DFT results

TaVPd2 (P4mm) by HSE06 hybrid DFT -> volume 15 Å³ per atom
monoclinic CaO₄W (P2/c, no. 13) by r2SCAN meta-GGA (remark: without LO-TO splitting) -> highest zone-center phonon frequency 911 cm⁻¹ [measured: CaO4W (I41/a): highest zone-centre phonon 910 cm⁻¹ (spontaneous Raman)]
monoclinic NbO₄Y (P2/c, no. 13) by DFT-LDA (remark: doubtful: it includes the strain energy of another functional's geometry) -> formation energy -3.6 eV per atom
F (Cmce), at 1 GPa by PBEsol+D3(BJ) -> volume 12 Å³ per atom
triclinic GePtSe₂Te₂ (P1̄, no. 2) by r2SCAN+rVV10 (remark: doubtful: it relaxed to a cell whose proportions differ from the given one's by over 8%) -> volume 25 Å³ per atom
rhombohedral AuF₆Li (R3̄, no. 148) by DFT (PBEsol) (remark: without LO-TO splitting) -> highest zone-center phonon frequency 615 cm⁻¹
rhombohedral NaH₃N₃C₃O₃Cl (R3m, no. 160) by r2SCAN meta-GGA -> lowest optical phonon at the zone centre (negative if imaginary) 53.38 cm⁻¹, mean electronic relative permittivity 2.289, long-wavelength refractive index (mean over directions) 1.513, birefringence (extraordinary less ordinary index) -0.229
Ba2TlNbO6 (Fm-3m) by SCAN+rVV10 -> formation energy -2.7 eV per atom
tetragonal AuF₆Ta (P4₂/mcm, no. 132) by evGW0@PBEsol -> computed smallest direct gap 4.910 eV
Ti4C2SbAs (P-6m2) by r2SCAN meta-GGA -> volume 14 Å³ per atom
trigonal GeS₆WZr (P3m1, no. 156) by r2SCAN+rVV10 -> density 4.988 g/cm³, mean distance to the nearest neighbour 2.463 Å, lattice constant a 3.448 Å, lattice constant c 17.47 Å, mean distance from the W site to its 6 nearest neighbours 2.451 Å
rhombohedral Hg₇S₂Se₃Te₂ (R3m, no. 160) by Stillinger-Weber (force field) -> bulk modulus 51 GPa
tetragonal CMgScZr₂ (P4/mmm, no. 123) by PET-OMAD-S (machine-learned potential) -> lowest optical phonon at the zone centre (negative if imaginary) 145.7 cm⁻¹
monoclinic AsGa₂Sb (Cm, no. 8), +1.5% strain applied along the [100] axis by HSE06 hybrid DFT -> computed band gap 0.7 eV [measured: unstrained GaAs0.5Sb0.5 (alloy, F-43m): band gap 0.81 eV]
tetragonal CaMnP₂V (I4̄m2, no. 119) by PBEsol+DMFT -> computed band gap 0.0 eV
orthorhombic B₂CoIr₂Sc (Cccm, no. 66), under biaxial strain of -1% in the (010) plane by PET-OMat-S (machine-learned potential) -> volume 12 Å³ per atom
cubic AuInTi (F4̄3m, no. 216) by r2SCAN meta-GGA -> formation energy -0.4 eV per atom
orthorhombic GeMg₂O₄Zn (Pmm2, no. 25) by r2SCAN+rVV10 -> formation energy -2.0 eV per atom
tetragonal MgTi₂Zr (P4mm, no. 99) by DFT-LDA (remark: doubtful) -> mean Fermi velocity 2.099 10⁵ m/s
cubic La₃OSn (Pm3̄m, no. 221) by r2SCAN meta-GGA -> lattice constant a 5.060 Å, density 7.066 g/cm³, mean distance to the nearest neighbour 2.740 Å
GaAl3N3P (Amm2) by DFT (PBEsol) -> formation energy -0.8 eV per atom
zinc-blende CdS by DFT (PBEsol) (remark: doubtful) -> mean electronic relative permittivity 6.428, long-wavelength refractive index (mean over directions) 2.535 [measured: electronic permittivity 5.27 (zincblende), refractive index 2.5 (hawleyite, at 589 nm)]
AuCdCuZn (F-43m) by PET-OMat-S (machine-learned potential) (remark: without LO-TO splitting) -> highest zone-center phonon frequency 154 cm⁻¹
rhombohedral SSeY₂ (R3m, no. 160) by MACE-MPA-0 (machine-learned potential) -> lowest optical phonon at the zone centre (negative if imaginary) 115.8 cm⁻¹